DFT results

LDA predicts that LiSSb (P2_1/m) has a formation energy of -0.79 eV per atom.
PBEsol predicts that double perovskite barium manganese tungstate (remark: not the ground state) has a bulk modulus of 115 GPa.
r2SCAN-L gives Mn4Fe intermetallic (I4/m) (remark: doubtful: it includes the strain energy of another functional's geometry) a formation energy of 0.14 eV per atom.
PET-OMAD-S (machine-learned potential) predicts that Tl5Br4I (C2/m) has a formation energy of -0.84 eV per atom.
PBEsol gives Al6OS2Se6 (Imm2) a volume of 23.3 Å³ per atom.
rigid-ion Morse (force field) predicts that BaSrTi2O6 (BST50) (R3m) (remark: doubtful) has a volume of 12.5 Å³ per atom.
PBEsol gives In4GaAlAs6 (Cm) (-1.6% biaxial strain in the (001) plane) an energy relative to the unstrained cell of 5.035 meV/atom and a mean in-plane stress, positive in tension of -1.938 GPa.
r2SCAN+SOC predicts that Nb2GaC MAX phase (P63/mmc) has a volume of 14.4 Å³ per atom.
SCAN predicts that Cd3MgSe4 (R3m) has a hole mass (harmonic mean over directions) of 0.301 m_e.
HSE06 predicts that Cs2KCrF6 (Fm-3m) has a volume of 18.7 Å³ per atom. As measured, it has a volume of 18.25 Å³/atom (diffraction).
PBEsol gives BaAg2ZnSn intermetallic (Imm2) a volume of 23.9 Å³ per atom.
PBEsol gives Rh5InAl4 intermetallic (P4/mmm) a density of states within about 0.2 eV of the Fermi level of 0.274 states/eV per atom.
r2SCAN predicts that FrKNaP (P-3m1) has a formation energy of -0.37 eV per atom.
r2SCAN+rVV10 predicts that SnSb2Te4 (R-3m) (+0.75% uniaxial strain along [1-100]) has a lattice constant c of 41.94 Å, a density of 6.319 g/cm³, a mean distance to the nearest neighbour of 3.063 Å, a shortest distance from Sb to its first shell of neighbours of 3.008 Å, a longest distance from Sb to its first shell of neighbours of 3.193 Å and a mean transverse strain of -0.243 %. Experimentally, unstrained SnSb2Te4 (trigonal layered R-3m) has a = 4.304, c = 41.739 Å (300 K, hexagonal setting, powder X-ray diffraction). Experimentally, unstrained SnSb2Te4 (trigonal, R-3m) has a density of 6.493 g/cm³ (calculated from lattice parameters).
r2SCAN predicts that GaAl4Sb2As3 (I-4m2) has an elastic constant C13 of 48.43 GPa, an elastic constant C33 of 100.5 GPa, an elastic constant C44 of 50.11 GPa, a Poisson's ratio (Hill average) of 0.252, a Vickers hardness (empirical estimate) of 6.007 GPa and a longitudinal speed of sound in a polycrystal of 5.315 km/s.
vdW-DF2 predicts that VReFe4 intermetallic (F-43m) (remark: doubtful) has a volume of 12.5 Å³ per atom.